Calculated properties

With r²SCAN, we obtain for Al6P5As (P3m1, no. 156) (pressurized to 0.5 GPa) a volume per atom of 20.7 Å^3/atom.
Calculations on layered lithium niobite (uniaxial ε_[11-20] = -3%, ε⊥ = 0) with r²SCAN yield an elastic strain energy of 12.87 meV per atom and a σ_uniaxial (tensile > 0) of -14.93 GPa.
Calculations on Ag2GaBSSe3 (P1, no. 1) with GGA-PBEsol (remark: doubtful) yield a static εr of 11.8.
With r²SCAN, we obtain for Ti3Co2Ni3 (P-62m, no. 189) a minimum optical phonon frequency ω_min at the Γ point (imaginary modes negative) of 125.7 cm^-1.
With GGA-PBEsol, we obtain for Rb2CaCd2O4 (C2/m) a ΔEf of -1.53 eV/atom.
Calculations on ordered In0.5Al0.5P0.5Sb0.5 (Pmm2, no. 25) (-3% equibiaxial strain in (001)) with r²SCAN yield an elastic strain energy of 15.28 meV per atom and a direction-averaged in-plane stress σip (positive for tension) of -3.082 GPa.
With LDA, we obtain for ScRhCu4 (F-43m, no. 216) a ΔEf of -0.28 eV/atom.
With GGA-PBEsol, we obtain for TiPt2 (Immm, no. 71) a volume per atom of 15.0 Å^3/atom.
With HSE, we obtain for Cs2RbI3 (P-3m1, no. 164) a calculated band-gap energy of 4.82 eV.
Calculations on Ba3OTe2 (P-3m1) with HSE yield a ΔEf of -2.03 eV/atom.
Calculations on YCuAl5 (P4/mmm, no. 123) with MACE-MPA-0 (machine-learned potential) yield a volume per atom of 18.0 Å^3/atom.
Calculations on Al3AsSb2 (P3m1, no. 156) (pressurized to 0.5 GPa) with MS-PBEl yield a calculated Eg^dir of 0.862 eV.
Calculations on Ca2IrH5 (I4mm, no. 107) with RPA@r2SCAN yield a ΔEf of -0.62 eV/atom.
Calculations on SnGe3S4 (Pm) (+2.4% biaxial strain in the (001) plane, other dimensions held) with rVV10 yield a minimum optical phonon frequency ω_min at the Γ point (imaginary modes negative) of 38.13 cm^-1.
With PET-OMat-S (machine-learned potential), we obtain for tetragonal TaNi3 (-2.4% equibiaxial strain in (001)) an elastic strain energy of 15.21 meV per atom and a direction-averaged in-plane stress σip (positive for tension) of -8.780 GPa.
With r²SCAN, we obtain for Y3Zn2Al (C2/m, no. 12) a volume per atom of 23.0 Å^3/atom.
Calculations on TiAu4 (I4/m) with GGA-PBEsol yield a density of states within about 0.2 eV of the Fermi energy of 0.685 states/eV per atom.
Calculations on ordered SrHf0.5Zr0.5O3 (Pm, no. 6) with GGA-PBEsol (remark: without LO-TO splitting) yield an ω_max(Γ) of 761 cm^-1.
Calculations on In2MnZnF6 (Fm-3m, no. 225) with r2SCAN+rVV10 yield a ΔEf of -2.36 eV/atom.
With SevenNet-0 (machine-learned potential), we obtain for ordered Ba2AsBr0.5I0.5 (R-3m, no. 166) an elastic modulus C44 of 12.56 GPa, a Poisson's ratio (Hill) of 0.286, an aggregate compressional wave velocity VP of 2.924 km/s, a transverse acoustic velocity vT in polycrystalline form of 1.602 km/s and a Debye temperature derived from elastic moduli of 154.1 K.
With LDA, we obtain for Ag2HgGeTe4 (I-4, no. 82) a minimum optical phonon frequency ω_min at the Γ point (imaginary modes negative) of 18.00 cm^-1.
Calculations on Ga4Al2As5P (Cm, no. 8) with GGA-PBEsol (remark: doubtful) yield a static εr of 13.3.
Calculations on ordered Zr2Se0.5S0.5 (C2/m, no. 12) with LDA (remark: doubtful: it includes the strain energy of another functional's geometry) yield an enthalpy of mixing ΔH_mix from the P63/mmc end members Zr2S and Zr2Se of 11.23 meV per atom.
Calculations on ordered GaTe0.25S0.75 (P3m1, no. 156) (-2.25% equibiaxial strain in (0001)) with vdW-DF2 yield a minimum optical phonon frequency ω_min at the Γ point (imaginary modes negative) of 13.84 cm^-1.
Calculations on YRu2GeSi (I4mm) (+2% biaxial strain in the (001) plane) with r²SCAN (remark: doubtful: the average over energy may be far from the value at the Fermi level itself, and can even change the other way) yield a density of states within about 0.2 eV of the Fermi energy of 0.431 states/eV per atom.
With HSE, we obtain for lead(IV) sulfide (Pa-3, no. 205) an a-axis length of 6.937 Å, a ρ_calc of 5.398 g/cc, an average nearest-neighbour interatomic distance of 2.379 Å and an average distance between Pb and its 6 nearest neighbours of 2.993 Å.
With HISS, we obtain for Ca3Zn (Pm-3m, no. 221) a minimum optical phonon frequency ω_min at the Γ point (imaginary modes negative) of 56.90 cm^-1.
Calculations on CdZn3S4 (R3m) (at 1.5 GPa) with DD-r2SCANH yield a calculated band-gap energy of 3.31 eV. In experiments on Cd0.25Zn0.75S (alloy, P63mc), the band gap is 3.2 eV (film, optical absorption).
Calculations on BaRh2Mg3 (P6/mmm, no. 191) with SevenNet-0 (machine-learned potential) (remark: doubtful: it relaxed to a cell whose proportions differ from the given one's by over 8%) yield a GH of 24.53 GPa, a Young's modulus (Voigt–Reuss–Hill average) of 65.18 GPa, an elastic modulus C11 of 81.22 GPa, an elastic modulus C12 of 40.74 GPa, an elastic modulus C13 of 61.58 GPa and an elastic modulus C33 of 102.3 GPa.
With PET-OMAD-S (machine-learned potential), we obtain for vacancy-ordered double perovskite cesium zirconium bromide a volume per atom of 34.9 Å^3/atom.
Calculations on Cr3IrN (Pm-3m) with LDA yield a calculated band-gap energy of 0.00 eV.
With r2SCAN+rVV10, we obtain for Sc2MnFeAu8 (I4/mmm) a volume per atom of 17.2 Å^3/atom.